DFT results

Q: What does optB86b-vdW+SOC give for tetragonal RuLuSr$_2$O$_6$ (No. 123) (remark: not the ground state)?
A: The N(E) within ~0.2 eV of E$_F$ is 0.403 states/eV per atom, the maximum site-projected spin moment is 1.606 μB and the maximum absolute m$_{orb}$ over all atomic sites is 0.050 μB.
Experiment gives RuLuSr2O6 (P21/c) an ordered moment of 2.1 μB (for Ru, by neutron diffraction).

Task: estimate the PBEsol0 result for GaInPAs (P2221).
Answer: calculated band gap 1.79 eV

Q: What does r2SCAN give for orthorhombic ordered Cs$_{1.5}$K$_{0.5}$PdH$_2$ (No. 38)?
A: The electron band mass is 0.42 m_0.

Task: estimate the PBEsol result for tetragonal AgInSe$_2$ (No. 113).
Answer: Hill-averaged shear modulus G$_H$ 13.45 GPa, Young's modulus (Voigt–Reuss–Hill average) 37.30 GPa, stiffness matrix element C11 71.12 GPa, stiffness matrix element C12 49.56 GPa, stiffness matrix element C13 42.26 GPa and stiffness matrix element C33 84.82 GPa